Relaxed structures from a DFT study of Co on Ge's site in GeSe2 (I-42d)

They can include metastable forms and reference structures, such as a clean host or a free molecule. Learned potentials proposed many of the starting structures, and made any amorphous part.

A periodic cell (CoGe15Se32, charge +1, net moment 4 μB), relaxed in HSE06 with forces of up to 0.12 eV/Å left:
48
Lattice="-11.5864 0 0 0 -11.5864 0 -5.7932 -5.7932 9.6418" pbc="T T T"
Ge -5.792 -11.58 0.023
Ge -5.808 -5.809 0.018
Se -10.189 -10.126 1.086
Se -1.384 -1.452 1.093
Se -4.355 -10.154 1.243
Se -7.245 -7.27 1.207
Se -1.447 -7.221 1.201
Se -10.142 -4.363 1.19
Se -4.379 -4.361 1.222
Se -7.239 -1.443 1.203
Ge -11.581 -8.69 2.363
Ge -5.804 -8.697 2.423
Ge -11.597 -2.893 2.355
Ge -5.799 -2.881 2.411
Se -4.289 -13.059 3.57
Se -10.145 -13.046 3.569
Se -13.008 -10.119 3.6
Se -7.256 -10.105 3.649
Se -10.154 -7.257 3.607
Se -4.318 -7.264 3.6
Se -12.996 -4.336 3.621
Se -7.236 -4.305 3.629
Ge -8.73 -14.475 4.811
Ge -14.442 -8.685 4.825
Ge -8.7 -8.66 4.845
Ge -2.893 -2.918 4.813
Se -7.289 -13.065 6.038
Se -13.065 -13.041 6.024
Se -10.133 -10.147 6.021
Se -4.31 -10.115 6.026
Se -13.031 -7.231 6.043
Se -10.148 -4.385 5.991
Se -4.319 -4.383 6.016
Se -7.268 -7.221 6.053
Ge -14.499 -11.595 7.233
Ge -8.7 -11.587 7.24
Ge -14.463 -5.786 7.279
Ge -8.7 -5.764 7.272
Se -12.981 -15.929 8.422
Se -15.954 -13.036 8.421
Se -13.037 -10.167 8.438
Se -7.223 -10.144 8.402
Se -10.146 -7.223 8.448
Se -7.23 -15.962 8.493
Se -10.134 -13.018 8.456
Se -15.921 -7.162 8.538
Co -5.81 -17.363 9.622
Ge -5.799 -11.581 9.625

A periodic cell (CoGe15Se32, charge +1), relaxed in HSE06:
48
Lattice="-11.5864 0 0 0 -11.5864 0 -5.7932 -5.7932 9.6418" pbc="T T T"
Ge -11.584 -5.793 0.01
Ge -5.809 -5.782 0.001
Co -0.017 -0.029 0.003
Se -1.445 -1.584 1.045
Se -10.184 -10.094 1.081
Se -4.331 -10.176 1.228
Se -7.212 -7.268 1.184
Se -1.433 -7.246 1.204
Se -10.17 -4.34 1.211
Se -4.382 -4.34 1.212
Se -7.229 -1.416 1.196
Ge -11.56 -8.697 2.384
Ge -5.768 -8.682 2.397
Ge -11.624 -2.932 2.426
Ge -5.806 -2.874 2.398
Se -4.302 -13.059 3.582
Se -10.173 -13.029 3.568
Se -12.997 -10.134 3.599
Se -7.247 -10.087 3.609
Se -4.315 -7.27 3.609
Se -10.163 -7.244 3.622
Se -7.242 -4.291 3.621
Se -13.041 -4.362 3.665
Ge -8.73 -14.461 4.795
Ge -14.454 -8.706 4.815
Ge -8.684 -8.645 4.821
Ge -2.922 -2.921 4.845
Se -13.075 -13.053 6.037
Se -10.098 -10.14 5.997
Se -4.329 -10.12 6.017
Se -13.031 -7.24 6.007
Se -7.241 -7.2 6.037
Se -10.144 -4.343 6.002
Se -7.295 -13.079 6.076
Se -4.339 -4.38 6.063
Ge -14.499 -11.585 7.222
Ge -8.691 -5.749 7.216
Ge -8.694 -11.556 7.255
Ge -14.471 -5.826 7.259
Se -12.971 -15.959 8.381
Se -15.957 -13.014 8.418
Se -13.056 -10.164 8.436
Se -7.196 -10.124 8.426
Se -10.128 -12.993 8.452
Se -15.901 -7.201 8.518
Se -10.071 -7.202 8.463
Se -7.3 -15.93 8.591
Ge -11.572 -5.791 9.633

A periodic cell (CoGe15Se32, charge -3), relaxed in HSE06:
48
Lattice="-11.5864 0 0 0 -11.5864 0 -5.7932 -5.7932 9.6418" pbc="T T T"
Ge -11.563 -5.803 0.099
Co -11.603 -11.739 0.531
Se -1.658 -1.76 0.646
Se -10.197 -9.849 0.911
Se -4.339 -10.208 1.183
Se -7.142 -7.252 1.168
Se -4.293 -4.343 1.16
Se -1.427 -7.183 1.344
Se -7.178 -1.495 1.275
Se -10.261 -4.322 1.359
Ge -11.896 -2.777 2.219
Ge -11.514 -8.692 2.405
Ge -5.754 -8.736 2.374
Ge -5.738 -2.97 2.455
Se -10.658 -12.429 2.58
Se -4.243 -13.091 3.581
Se -7.24 -10.128 3.56
Se -4.338 -7.29 3.592
Se -12.963 -10.118 3.68
Se -7.084 -4.343 3.729
Se -10.189 -7.275 3.778
Se -12.9 -4.239 3.83
Ge -8.783 -14.322 4.626
Ge -14.45 -8.67 4.828
Ge -8.664 -8.728 4.849
Ge -14.501 -14.506 4.92
Se -9.984 -10.353 5.962
Se -9.923 -4.449 6.036
Se -7.117 -13.249 6.142
Se -13.088 -13.003 6.099
Se -4.306 -10.095 6.055
Se -13.18 -7.143 6.098
Se -7.244 -7.406 6.159
Se -4.382 -4.27 6.181
Ge -8.5 -11.747 7.196
Ge -14.471 -11.51 7.299
Ge -8.578 -5.796 7.35
Ge -14.651 -5.806 7.433
Se -10.233 -7.263 8.336
Se -10.096 -13.056 8.402
Se -7.195 -10.236 8.443
Se -13.036 -15.979 8.468
Se -12.955 -10.111 8.464
Se -6.99 -16.233 8.602
Se -15.809 -12.972 8.569
Se -16.039 -7.138 8.719
Ge -11.495 -11.593 9.608
Ge -11.592 -5.86 9.624

A periodic cell (CoGe15Se32, charge -3, net moment 2 μB), relaxed in HSE06 with forces of up to 0.12 eV/Å left:
48
Lattice="-11.5864 0 0 0 -11.5864 0 -5.7932 -5.7932 9.6418" pbc="T T T"
Ge -5.794 -0.058 0.006
Ge -11.565 -5.82 0.073
Co -11.576 -11.789 0.503
Se -1.736 -1.768 0.756
Se -10.176 -9.842 0.969
Se -4.348 -10.192 1.209
Se -7.159 -7.251 1.175
Se -4.308 -4.348 1.19
Se -1.435 -7.175 1.331
Se -10.271 -4.331 1.331
Se -7.184 -1.485 1.289
Ge -11.914 -2.827 2.238
Ge -11.509 -8.661 2.412
Ge -5.769 -8.726 2.394
Ge -5.75 -2.957 2.471
Se -10.653 -12.507 2.647
Se -4.265 -13.1 3.631
Se -12.958 -10.109 3.642
Se -7.238 -10.115 3.601
Se -4.34 -7.287 3.601
Se -7.136 -4.316 3.722
Se -10.158 -7.252 3.769
Se -12.919 -4.277 3.838
Ge -8.827 -14.303 4.621
Ge -14.425 -8.669 4.807
Ge -14.5 -14.522 4.935
Ge -8.656 -8.695 4.872
Se -10.008 -10.308 5.969
Se -4.283 -10.117 6.002
Se -13.064 -7.147 5.958
Se -9.962 -4.442 6.003
Se -7.171 -13.207 6.109
Se -13.077 -13.02 6.105
Se -7.241 -7.374 6.19
Se -4.345 -4.324 6.183
Ge -8.527 -11.704 7.198
Ge -14.471 -11.521 7.28
Ge -14.535 -5.869 7.346
Ge -8.599 -5.752 7.345
Se -10.09 -13.031 8.417
Se -7.193 -10.223 8.448
Se -10.209 -7.241 8.364
Se -13.024 -15.994 8.47
Se -15.82 -12.99 8.534
Se -12.987 -10.128 8.485
Se -7.107 -16.148 8.637
Se -15.857 -7.226 8.582
Ge -11.51 -11.591 9.625

A periodic cell (CoGe15Se32, net moment 1 μB), relaxed in HSE06:
48
Lattice="-11.5864 0 0 0 -11.5864 0 -5.7932 -5.7932 9.6418" pbc="T T T"
Ge -5.782 -11.576 0.028
Ge -11.592 -5.8 0.015
Ge -5.8 -5.795 0.042
Se -10.185 -10.223 1.096
Se -1.427 -1.379 1.078
Se -7.216 -7.267 1.234
Se -1.418 -7.268 1.208
Se -10.19 -4.325 1.207
Se -4.372 -4.343 1.238
Se -7.218 -1.436 1.221
Se -4.344 -10.158 1.251
Ge -11.575 -8.784 2.337
Ge -11.63 -2.817 2.335
Ge -5.778 -8.702 2.442
Ge -5.791 -2.874 2.433
Se -10.127 -13.017 3.543
Se -4.346 -13.031 3.638
Se -13.038 -10.148 3.604
Se -10.145 -7.341 3.557
Se -4.328 -7.269 3.633
Se -13.038 -4.262 3.58
Se -7.235 -4.304 3.629
Se -7.214 -10.127 3.664
Ge -2.901 -14.468 4.829
Ge -14.429 -8.675 4.821
Ge -8.693 -8.705 4.827
Ge -8.762 -2.911 4.781
Se -10.203 -4.398 5.907
Se -13.061 -13.024 6.045
Se -10.115 -10.167 6.028
Se -12.981 -7.197 5.961
Se -7.301 -7.221 6.03
Se -4.287 -4.356 6.049
Se -7.324 -13.143 6.092
Se -4.284 -10.067 6.085
Ge -14.42 -5.803 7.232
Ge -8.748 -5.746 7.192
Ge -14.48 -11.579 7.262
Ge -8.702 -11.602 7.258
Se -12.986 -15.942 8.434
Se -15.94 -13.013 8.442
Se -7.225 -10.169 8.422
Se -7.377 -15.929 8.484
Se -10.136 -13.011 8.489
Se -13.033 -10.164 8.477
Se -15.779 -7.18 8.546
Se -10.105 -7.198 8.477
Co -5.819 -5.78 9.453

A periodic cell (CoGe15Se32, net moment 5 μB), relaxed in HSE06:
48
Lattice="-11.5864 0 0 0 -11.5864 0 -5.7932 -5.7932 9.6418" pbc="T T T"
Ge -5.801 -5.796 0
Se -4.367 -10.151 1.219
Se -10.187 -10.13 1.163
Se -7.22 -7.255 1.199
Se -1.42 -7.261 1.193
Se -10.188 -4.33 1.193
Se -4.39 -4.341 1.21
Se -7.218 -1.439 1.19
Se -1.412 -1.414 1.165
Ge -11.574 -8.697 2.41
Ge -5.784 -8.683 2.413
Ge -11.621 -2.885 2.395
Ge -5.807 -2.885 2.413
Se -10.143 -13.053 3.584
Se -4.34 -13.058 3.613
Se -13.021 -10.128 3.609
Se -7.233 -10.099 3.626
Se -10.157 -7.257 3.634
Se -4.328 -7.27 3.62
Se -13.03 -4.332 3.621
Se -7.247 -4.312 3.62
Ge -8.713 -14.475 4.811
Ge -14.46 -8.697 4.818
Ge -8.687 -8.672 4.822
Ge -2.907 -2.914 4.816
Se -13.074 -13.05 6.026
Se -7.289 -13.048 6.038
Se -10.116 -10.133 6.014
Se -4.311 -10.14 6.016
Se -13.042 -7.232 6.007
Se -7.265 -7.237 6.041
Se -10.129 -4.354 6.002
Se -4.331 -4.355 6.029
Ge -14.488 -11.594 7.232
Ge -8.697 -11.571 7.233
Ge -14.482 -5.807 7.226
Ge -8.681 -5.762 7.229
Se -13.03 -15.966 8.428
Se -15.94 -13.021 8.433
Se -10.128 -13.002 8.444
Se -13.042 -10.168 8.439
Se -7.23 -10.154 8.429
Se -7.208 -15.981 8.47
Se -15.91 -7.199 8.464
Se -10.091 -7.207 8.458
Ge -5.799 -11.591 9.636
Co -17.354 -5.799 9.633
Ge -11.576 -5.792 9.634

A periodic cell (CoGe15Se32, net moment 3 μB), relaxed in HSE06 with forces of up to 0.11 eV/Å left:
48
Lattice="-11.5864 0 0 0 -11.5864 0 -5.7932 -5.7932 9.6418" pbc="T T T"
Ge -5.791 -11.581 0.007
Ge -5.795 -5.799 0.007
Se -10.202 -10.165 1.123
Se -1.393 -1.462 1.115
Se -4.36 -10.156 1.229
Se -7.222 -7.259 1.198
Se -1.43 -7.254 1.179
Se -10.166 -4.361 1.203
Se -4.378 -4.342 1.205
Se -7.225 -1.431 1.213
Ge -11.581 -8.708 2.364
Ge -5.785 -8.685 2.414
Ge -11.609 -2.904 2.378
Ge -5.79 -2.877 2.408
Se -10.143 -13.067 3.58
Se -4.277 -13.063 3.579
Se -13.029 -10.118 3.602
Se -7.229 -10.092 3.641
Se -10.171 -7.273 3.616
Se -4.33 -7.265 3.614
Se -13.012 -4.338 3.636
Se -7.219 -4.299 3.632
Ge -14.458 -8.68 4.82
Ge -8.698 -8.669 4.829
Ge -14.47 -2.921 4.831
Ge -8.716 -2.897 4.815
Se -13.061 -13.031 6.028
Se -7.281 -13.05 6.026
Se -10.125 -10.143 6.007
Se -4.319 -10.105 6.038
Se -13.053 -7.231 6.043
Se -7.278 -7.233 6.047
Se -10.142 -4.372 5.979
Se -4.334 -4.344 6.038
Ge -14.489 -11.584 7.229
Ge -8.69 -11.572 7.218
Ge -8.699 -5.758 7.245
Ge -14.494 -5.789 7.265
Se -13.018 -15.95 8.432
Se -15.94 -13.012 8.422
Se -10.12 -12.997 8.44
Se -13.039 -10.174 8.447
Se -7.219 -10.155 8.411
Se -10.13 -7.201 8.447
Se -7.223 -15.989 8.475
Se -15.927 -7.167 8.535
Co -5.819 -17.373 9.636
Ge -5.796 -11.589 9.634

A periodic cell (CoGe15Se32, charge +2, net moment 1 μB), relaxed in DD-RSH-CAM:
48
Lattice="-11.5864 0 0 0 -11.5864 0 -5.7932 -5.7932 9.6418" pbc="T T T"
Ge -5.788 -5.796 0.019
Ge -11.585 -5.795 0.082
Se -1.56 -1.662 1.045
Se -4.33 -10.186 1.196
Se -10.06 -10.125 1.226
Se -7.186 -7.28 1.207
Se -1.386 -7.318 1.238
Se -4.392 -4.306 1.202
Se -7.242 -1.355 1.176
Se -10.2 -4.322 1.291
Ge -5.737 -8.691 2.406
Ge -5.83 -2.854 2.371
Ge -11.499 -8.677 2.48
Ge -11.708 -2.933 2.458
Se -10.297 -12.962 3.567
Se -4.332 -13.045 3.592
Se -12.934 -10.183 3.616
Se -4.248 -7.301 3.582
Se -7.315 -4.223 3.574
Se -7.157 -10.098 3.672
Se -10.068 -7.239 3.662
Se -13.1 -4.36 3.704
Ge -8.768 -14.368 4.757
Ge -14.407 -8.733 4.791
Ge -8.597 -8.647 4.859
Ge -2.994 -2.936 4.868
Se -12.947 -7.262 5.915
Se -10.203 -4.281 5.889
Se -10.051 -10.089 6.04
Se -13.136 -13.071 6.054
Se -7.289 -13.054 6.055
Se -4.292 -10.049 6.117
Se -7.227 -7.119 6.05
Se -4.384 -4.466 6.052
Ge -14.404 -5.876 7.138
Ge -8.762 -5.673 7.122
Ge -14.492 -11.591 7.29
Ge -8.676 -11.544 7.272
Se -13.095 -15.947 8.391
Se -10.133 -7.147 8.358
Se -7.398 -15.848 8.472
Se -15.98 -13.014 8.469
Se -10.09 -12.984 8.477
Se -13.036 -10.174 8.47
Se -7.168 -10.132 8.465
Se -15.632 -7.367 8.53
Co -5.789 -5.86 9.544
Ge -11.589 -17.331 9.575

A periodic cell (CoGe15Se32, charge +1), relaxed in DD-RSH-CAM:
48
Lattice="-11.5864 0 0 0 -11.5864 0 -5.7932 -5.7932 9.6418" pbc="T T T"
Ge -11.578 -5.783 0.015
Ge -5.802 -5.788 0.005
Se -10.248 -10.119 1.033
Se -1.406 -1.489 1.066
Se -4.363 -10.174 1.224
Se -1.431 -7.258 1.184
Se -7.22 -7.248 1.198
Se -10.151 -4.35 1.22
Se -4.378 -4.341 1.209
Se -7.23 -1.431 1.191
Ge -11.59 -8.716 2.391
Ge -5.795 -8.692 2.398
Ge -11.589 -2.883 2.379
Ge -5.796 -2.868 2.396
Se -10.146 -13.033 3.586
Se -4.291 -13.045 3.561
Se -13.022 -10.145 3.603
Se -7.258 -10.095 3.614
Se -10.171 -7.272 3.616
Se -4.319 -7.285 3.59
Se -13.009 -4.324 3.622
Se -7.234 -4.279 3.625
Ge -8.699 -14.444 4.818
Ge -14.474 -8.712 4.813
Ge -8.681 -8.654 4.83
Ge -2.91 -2.912 4.81
Se -13.079 -13.064 6.043
Se -10.095 -10.124 6.024
Se -4.321 -10.136 6.034
Se -13.053 -7.238 6.008
Se -7.25 -7.205 6.036
Se -4.334 -4.359 6.016
Se -10.09 -4.333 6.045
Se -7.268 -13.041 6.067
Ge -14.497 -11.604 7.244
Ge -14.498 -5.8 7.233
Ge -8.687 -11.565 7.253
Ge -8.659 -5.761 7.274
Se -13.034 -15.953 8.409
Se -15.968 -13.025 8.432
Se -13.041 -10.173 8.426
Se -7.209 -10.135 8.438
Se -10.125 -7.208 8.44
Se -10.127 -12.992 8.45
Se -15.89 -7.223 8.504
Se -7.281 -15.991 8.666
Ge -11.595 -5.786 9.63
Co -5.782 -5.846 9.608

A periodic cell (CoGe15Se32, charge +1), relaxed in DD-RSH-CAM with forces of up to 0.10 eV/Å left:
48
Lattice="-11.5864 0 0 0 -11.5864 0 -5.7932 -5.7932 9.6418" pbc="T T T"
Co -0.021 -11.575 0.016
Ge -11.587 -5.787 0.042
Se -10.086 -9.92 1.127
Se -1.511 -1.662 1.096
Se -4.354 -10.192 1.198
Se -7.203 -7.266 1.174
Se -1.419 -7.263 1.22
Se -10.18 -4.342 1.25
Se -4.371 -4.345 1.2
Se -7.201 -1.44 1.187
Ge -5.774 -8.694 2.38
Ge -5.761 -2.857 2.395
Ge -11.533 -8.609 2.48
Ge -11.656 -2.953 2.461
Se -4.21 -13.068 3.554
Se -10.212 -13.024 3.571
Se -12.96 -10.136 3.577
Se -7.285 -10.078 3.578
Se -4.322 -7.319 3.62
Se -7.218 -4.243 3.623
Se -10.145 -7.172 3.716
Se -13.029 -4.399 3.715
Ge -8.727 -14.427 4.784
Ge -14.452 -8.75 4.816
Ge -8.663 -8.622 4.843
Ge -14.489 -2.953 4.881
Se -10.183 -4.323 5.913
Se -4.303 -10.217 5.985
Se -10.076 -10.113 6.019
Se -13.042 -7.278 5.979
Se -13.047 -13.08 6.057
Se -7.276 -13.055 6.05
Se -7.239 -7.184 6.065
Se -4.351 -4.397 6.064
Ge -14.47 -11.627 7.241
Ge -8.67 -11.545 7.249
Ge -14.505 -5.896 7.246
Ge -8.743 -5.716 7.155
Se -13.024 -15.989 8.357
Se -15.989 -13.026 8.437
Se -7.159 -10.125 8.411
Se -10.092 -7.183 8.41
Se -7.451 -15.85 8.524
Se -10.103 -12.969 8.455
Se -13.086 -10.166 8.468
Se -15.886 -7.285 8.455
Ge -11.597 -11.57 9.64
Ge -11.597 -5.795 9.593

A periodic cell (CoGe15Se32, net moment 3 μB), relaxed in DD-RSH-CAM with forces of up to 0.11 eV/Å left:
48
Lattice="-11.5864 0 0 0 -11.5864 0 -5.7932 -5.7932 9.6418" pbc="T T T"
Ge -11.581 -5.818 0.011
Co -0.075 -11.597 0.095
Se -1.548 -1.701 1.131
Se -4.327 -10.187 1.212
Se -10.126 -10.061 1.184
Se -7.186 -7.277 1.16
Se -1.414 -7.239 1.231
Se -10.207 -4.343 1.228
Se -4.36 -4.337 1.184
Se -7.199 -1.422 1.214
Ge -11.497 -8.681 2.391
Ge -5.732 -8.655 2.398
Ge -5.758 -2.865 2.392
Ge -11.68 -2.971 2.465
Se -10.187 -13.049 3.524
Se -4.216 -13.063 3.551
Se -12.984 -10.107 3.579
Se -4.285 -7.258 3.607
Se -7.211 -4.266 3.608
Se -7.159 -10.048 3.664
Se -10.145 -7.209 3.666
Se -13.033 -4.415 3.751
Ge -14.43 -8.702 4.808
Ge -8.655 -8.614 4.814
Ge -8.738 -2.864 4.758
Ge -14.49 -2.946 4.883
Se -10.182 -4.342 5.887
Se -7.284 -13.074 6.014
Se -4.306 -10.151 5.975
Se -10.069 -10.126 5.967
Se -13.05 -7.241 6.021
Se -13.08 -13.048 6.056
Se -7.253 -7.178 6.082
Se -4.341 -4.38 6.087
Ge -14.488 -11.567 7.235
Ge -8.67 -11.559 7.204
Ge -8.771 -5.722 7.168
Ge -14.523 -5.879 7.299
Se -13.028 -15.972 8.39
Se -15.907 -13.01 8.443
Se -10.11 -12.968 8.426
Se -7.169 -10.166 8.386
Se -10.137 -7.19 8.41
Se -13.056 -10.146 8.46
Se -15.922 -7.279 8.463
Se -7.509 -15.861 8.556
Ge -11.587 -11.568 9.629
Ge -11.595 -5.778 9.614

A periodic cell (CoGe15Se32, charge -1, net moment 4 μB), relaxed in DD-RSH-CAM with forces of up to 0.13 eV/Å left:
48
Lattice="-11.5864 0 0 0 -11.5864 0 -5.7932 -5.7932 9.6418" pbc="T T T"
Ge -0.01 -5.798 0.008
Co -11.57 -11.618 0.058
Se -4.354 -10.178 1.237
Se -10.075 -10.03 1.194
Se -7.195 -7.269 1.175
Se -1.396 -7.283 1.202
Se -4.376 -4.329 1.184
Se -1.55 -1.564 1.176
Se -7.212 -1.454 1.188
Se -10.228 -4.359 1.254
Ge -11.469 -8.688 2.397
Ge -5.75 -8.66 2.417
Ge -11.726 -2.893 2.39
Ge -5.798 -2.893 2.411
Se -10.182 -13.055 3.523
Se -12.988 -10.103 3.561
Se -4.299 -7.243 3.607
Se -7.259 -4.311 3.598
Se -4.391 -13.091 3.685
Se -7.182 -10.053 3.671
Se -10.144 -7.201 3.691
Se -13.041 -4.356 3.719
Ge -8.755 -2.881 4.746
Ge -14.412 -8.688 4.783
Ge -8.674 -8.623 4.832
Ge -2.941 -2.943 4.873
Se -4.27 -10.153 5.948
Se -13.006 -7.207 5.936
Se -10.172 -4.342 5.934
Se -13.081 -13.057 6.029
Se -7.301 -13.077 5.992
Se -10.084 -10.131 5.994
Se -7.265 -7.204 6.099
Se -4.325 -4.415 6.096
Ge -14.482 -11.578 7.217
Ge -8.681 -11.588 7.206
Ge -8.728 -5.704 7.204
Ge -14.475 -5.911 7.274
Se -13.009 -15.981 8.388
Se -15.92 -12.991 8.435
Se -10.135 -12.986 8.431
Se -7.232 -10.176 8.408
Se -13.052 -10.149 8.441
Se -15.838 -7.29 8.442
Se -7.365 -15.867 8.499
Se -10.085 -7.174 8.46
Ge -11.594 -17.369 9.632
Ge -11.595 -11.571 9.629

A periodic cell (CoGe15Se32, charge -1, net moment 2 μB), relaxed in DD-RSH-CAM:
48
Lattice="-11.5864 0 0 0 -11.5864 0 -5.7932 -5.7932 9.6418" pbc="T T T"
Co -11.576 -11.563 0.005
Ge -5.809 -11.583 0.005
Ge -0.009 -5.795 0.011
Se -4.352 -10.186 1.238
Se -10.078 -10.049 1.203
Se -7.197 -7.276 1.181
Se -1.396 -7.256 1.217
Se -10.214 -4.344 1.237
Se -4.38 -4.328 1.191
Se -7.228 -1.45 1.206
Se -1.528 -1.522 1.153
Ge -11.476 -8.685 2.377
Ge -5.744 -8.669 2.413
Ge -11.705 -2.873 2.363
Ge -5.804 -2.89 2.411
Se -10.166 -13.06 3.532
Se -12.986 -10.094 3.566
Se -4.289 -7.253 3.598
Se -7.257 -4.314 3.6
Se -4.359 -13.092 3.658
Se -7.169 -10.051 3.684
Se -10.149 -7.224 3.696
Se -13.043 -4.333 3.674
Ge -14.407 -8.682 4.79
Ge -8.669 -8.636 4.838
Ge -8.768 -2.909 4.762
Ge -14.511 -2.941 4.872
Se -10.192 -4.372 5.932
Se -13.071 -13.052 6.032
Se -7.3 -13.125 6.019
Se -10.082 -10.159 5.983
Se -4.274 -10.134 5.965
Se -13.007 -7.196 5.951
Se -7.282 -7.201 6.096
Se -4.326 -4.391 6.098
Ge -14.481 -11.578 7.216
Ge -8.674 -11.602 7.204
Ge -8.737 -5.711 7.221
Ge -14.488 -5.895 7.276
Se -13.024 -15.984 8.409
Se -15.925 -12.985 8.434
Se -10.129 -12.988 8.442
Se -13.046 -10.159 8.443
Se -7.226 -10.184 8.395
Se -10.126 -7.181 8.444
Se -7.378 -15.874 8.477
Se -15.841 -7.289 8.481
Ge -11.593 -11.577 9.638

A periodic cell (CoGe15Se32, charge -2, net moment 3 μB), relaxed in DD-RSH-CAM:
48
Lattice="-11.5864 0 0 0 -11.5864 0 -5.7932 -5.7932 9.6418" pbc="T T T"
Ge -0.006 -5.794 0.005
Se -4.383 -10.152 1.23
Se -10.079 -10.042 1.195
Se -7.217 -7.262 1.183
Se -1.386 -7.229 1.244
Se -10.217 -4.36 1.248
Se -4.381 -4.333 1.193
Se -1.519 -1.539 1.177
Se -7.203 -1.447 1.204
Ge -11.477 -8.701 2.375
Ge -5.795 -8.692 2.421
Ge -11.711 -2.874 2.368
Ge -5.794 -2.889 2.422
Se -10.155 -13.072 3.521
Se -13.012 -10.098 3.546
Se -4.331 -7.273 3.603
Se -7.246 -4.313 3.608
Se -4.359 -13.092 3.671
Se -7.229 -10.081 3.668
Se -10.163 -7.231 3.699
Se -13.001 -4.348 3.709
Ge -14.43 -8.695 4.782
Ge -8.744 -2.887 4.773
Ge -8.687 -8.639 4.851
Ge -14.492 -2.949 4.857
Se -13.028 -7.213 5.93
Se -10.14 -4.372 5.929
Se -13.077 -13.042 6.036
Se -7.31 -13.022 5.968
Se -10.106 -10.131 6.029
Se -4.286 -10.149 5.969
Se -7.292 -7.229 6.104
Se -4.302 -4.367 6.104
Ge -14.491 -11.581 7.225
Ge -8.688 -11.586 7.221
Ge -14.488 -5.902 7.267
Ge -8.672 -5.671 7.267
Se -13.012 -15.992 8.389
Se -7.319 -15.86 8.434
Se -15.933 -13.004 8.425
Se -7.235 -10.168 8.414
Se -10.139 -7.18 8.391
Se -10.117 -13.01 8.457
Se -13.046 -10.164 8.452
Se -15.817 -7.3 8.461
Ge -11.587 -11.59 9.639
Ge -11.579 -5.794 9.62
Co -5.79 -5.79 9.637

A periodic cell (CoGe15Se32, charge -3, net moment 4 μB), relaxed in DD-RSH-CAM:
48
Lattice="-11.5864 0 0 0 -11.5864 0 -5.7932 -5.7932 9.6418" pbc="T T T"
Co -11.593 -11.55 0.02
Ge -5.805 -5.842 0.049
Se -7.166 -1.426 1.147
Se -4.351 -10.149 1.188
Se -10.063 -10.038 1.222
Se -1.377 -7.238 1.247
Se -10.247 -4.347 1.16
Se -4.367 -4.336 1.183
Se -1.538 -1.541 1.163
Se -7.238 -7.268 1.257
Ge -11.729 -2.896 2.331
Ge -5.826 -8.764 2.441
Ge -11.413 -8.648 2.412
Ge -5.779 -2.871 2.386
Se -10.151 -13.096 3.44
Se -12.991 -10.06 3.532
Se -7.248 -4.287 3.549
Se -4.321 -7.319 3.566
Se -4.367 -13.102 3.692
Se -12.997 -4.347 3.721
Se -7.222 -10.058 3.757
Se -10.127 -7.225 3.755
Ge -8.748 -2.881 4.741
Ge -14.425 -8.696 4.787
Ge -14.482 -2.944 4.884
Ge -8.695 -8.639 5.11
Se -13.015 -7.215 5.933
Se -10.127 -4.327 5.945
Se -13.042 -13.005 6.014
Se -7.344 -13.032 5.968
Se -10.352 -10.42 5.989
Se -4.289 -10.145 5.975
Se -7.115 -6.928 5.986
Se -4.318 -4.392 6.084
Ge -8.831 -11.662 7.197
Ge -14.486 -11.582 7.219
Ge -8.567 -5.597 7.233
Ge -14.487 -5.906 7.262
Se -12.976 -16.003 8.348
Se -7.314 -10.223 8.336
Se -10.071 -7.149 8.293
Se -15.963 -13.006 8.375
Se -13.085 -10.209 8.531
Se -15.787 -7.27 8.52
Se -7.369 -15.785 8.566
Se -10.1 -13.086 8.604
Ge -5.845 -11.593 9.595
Ge -11.512 -5.799 9.566

A periodic cell (CoGe15Se32, charge -4, net moment 1 μB), relaxed in DD-RSH-CAM:
48
Lattice="-11.5864 0 0 0 -11.5864 0 -5.7932 -5.7932 9.6418" pbc="T T T"
Ge -5.802 -0.096 0.016
Ge -11.557 -5.758 0.112
Co -11.657 -11.747 0.541
Se -1.857 -1.863 0.791
Se -10.135 -9.749 0.92
Se -7.164 -7.288 1.135
Se -4.278 -4.33 1.118
Se -4.355 -10.22 1.212
Se -7.174 -1.515 1.33
Se -1.409 -7.145 1.355
Se -10.286 -4.267 1.379
Ge -11.939 -2.713 2.263
Ge -5.781 -8.748 2.377
Ge -11.463 -8.648 2.384
Ge -5.706 -2.997 2.473
Se -10.702 -12.433 2.756
Se -12.932 -10.106 3.607
Se -7.261 -10.115 3.597
Se -4.358 -7.291 3.564
Se -4.292 -13.115 3.682
Se -6.996 -4.421 3.737
Se -10.164 -7.258 3.81
Se -12.902 -4.228 3.862
Ge -8.759 -2.813 4.538
Ge -14.41 -8.662 4.75
Ge -8.656 -8.696 4.891
Ge -14.489 -14.517 4.966
Se -13.082 -7.131 5.921
Se -9.991 -10.314 5.997
Se -4.262 -10.101 5.962
Se -9.973 -4.452 5.955
Se -7.17 -13.252 6.104
Se -13.074 -13.003 6.134
Se -7.242 -7.369 6.195
Se -4.316 -4.317 6.231
Ge -8.515 -11.749 7.19
Ge -14.473 -11.489 7.276
Ge -8.624 -5.737 7.328
Ge -14.551 -5.917 7.368
Se -10.24 -7.246 8.332
Se -10.095 -13.045 8.429
Se -7.197 -10.241 8.418
Se -13.018 -16.037 8.466
Se -12.978 -10.109 8.482
Se -7.167 -16.107 8.578
Se -15.818 -12.923 8.557
Se -15.861 -7.285 8.572
Ge -11.515 -11.591 9.623
